Calculated properties

formula	space group	case	theory	remark	result	measured
Cu3NbTe2S2	Cmm2	-	GGA-PBEsol	-	lowest optical phonon at the zone centre (negative if imaginary) 68.05 cm⁻¹	-
CaTiO2Se	P3m1	-	GGA-PBE	doubtful	mean electron mass 1.91 m_e	-
SrPbZr2O6	Pmm2	-	SevenNet-l3i5 (machine-learned potential)	-	volume 15.1 Å³/atom	-
magnesium metastannate	R32	-1.2% [11-20] uniaxial strain	PET-OMat-S (machine-learned potential)	-	energy relative to the unstrained cell 1.002 meV/atom; uniaxial stress, positive in tension -2.290 GPa	-
ordered W0.5Mo0.5Se0.5Te1.5	P3m1	biaxially strained by +0.5% in the (0001) plane	HSE06@PBE	doubtful: the step to a band edge, which was taken from another method's bands, may not hold here	calculated band gap 1.03 eV	-
PbCdSSe	P63mc	-2.25% uniaxial deformation along [0001], cell otherwise fixed	HSE	-	calculated smallest direct gap 1.950 eV	-
LaTiTaO6	Pna21	-1.5% biaxial strain in the (001) plane	PET-OMAD-S+D3(BJ) (machine-learned potential)	-	energy relative to the unstrained cell 5.503 meV/atom; mean in-plane stress, positive in tension -4.804 GPa	-
rock-salt LaP	Fm-3m	-1.5% biaxial strain in the (001) plane	PBEsol+SOC	doubtful	density of states within about 0.2 eV of the Fermi level 0.118 states/eV per atom	-
marcasite-type RuAs2	Pnnm	-	r²SCAN	-	mean electron mass 0.76 m_e	-
rutile germanium dioxide	P42/mnm	biaxially strained by +2.25% in the (001) plane	PET-OMat-S (machine-learned potential)	-	energy relative to the unstrained cell 8.357 meV/atom; mean in-plane stress, positive in tension 5.714 GPa	-
GaAl5P6	P3m1	on the lattice of GaAl5As6	GGA-PBE	-	mean electron mass 0.14 m_e	-
LiGaSiO4	C2/m	-	AM05	doubtful: it includes the strain energy of another functional's geometry	energy of formation -2.23 eV/atom	-
ordered Cd0.5Hg0.5Se0.25Te0.75	Cm	-	PET-MAD-S 1.6+D3(BJ) (machine-learned potential)	-	shear modulus (Hill average) 10.51 GPa; Young's modulus (Hill average) 29.12 GPa; Poisson's ratio (Hill average) 0.385; longitudinal speed of sound in a polycrystal 2.874 km/s; transverse speed of sound in a polycrystal 1.244 km/s; elastic Debye temperature 130.1 K	-
B2 NiMn	Pm-3m	-	DFT-LDA	-	net moment 2.09 μB/atom	-
ZrCoBi	F-43m	-	TASK	-	mean electron mass 1.26 m_e	-
copper gallium oxide	P3m1	-	GGA-PBE	-	energy of formation -1.04 eV/atom	-
In5AlN6	P-4m2	biaxially strained by +1.5% in the (001) plane	PET-OMAD-S (machine-learned potential)	-	volume 14.7 Å³/atom	-
HfSiC2	P3m1	-	PET-MAD-S 1.6 (machine-learned potential)	-	bulk modulus 169 GPa	-
FeCd13	C2/m	+3% [010] uniaxial strain	GGA-PBEsol	doubtful	energy relative to the unstrained cell 0.954 meV/atom	-
1T-tin diselenide	-	under an applied pressure of 4 GPa	PBE+D3(BJ)	without LO-TO splitting	top optical phonon 246 cm-1	-
zirconium silicon sulfide	P4/nmm	-	GGA-PBEsol	-	volume 16.6 Å³/atom	volume 16.95 Å³/atom (diffraction)
SiH	P-3m1	biaxially strained by -1% in the (0001) plane	r2SCAN+D3(BJ)	-	mean electron mass 0.30 m_e	-
TiZr2NbSi4	Pmmm	+2.4% equibiaxial strain in (001), other strain components zero	GGA-PBEsol	-	density of states within about 0.2 eV of the Fermi level 0.541 states/eV per atom; energy relative to the unstrained cell 14.86 meV/atom; mean in-plane stress, positive in tension 6.054 GPa	-
magnesium selenide	P63mc	-	DFT-LDA	-	volume 25.4 Å³/atom	-